DFT results

| Compound | Symmetry | System | experiment | Method | Remark | Result |
|---|---|---|---|---|---|---|
| RhNaSe2 | R-3m | lattice fixed to that of NaRhS2 | - | r2SCAN meta-GGA | doubtful | one-third of the trace of the high-frequency dielectric tensor 11.90; n_avg (long-wavelength limit, mean over directions) 3.450 |
| TiNb3CN3 | Pm-3m | - | - | rMS-RPBEl | - | formation energy from the elements -0.96 eV per atom |
| KCsO | P4/nmm | - | - | DFT-LDA | - | volume 24.7 A^3/atom |
| L12 FeNi3 | Pm-3m | - | ordered moment 2.97 μB (for Fe, neutron diffraction) | PBEsol+SOC | - | density of states within about 0.2 eV of the Fermi energy 0.791 states/eV per atom; highest spin magnetic moment among all atomic sites 2.854 μB; maximum on-site orbital magnetic moment (absolute value) 0.056 μB |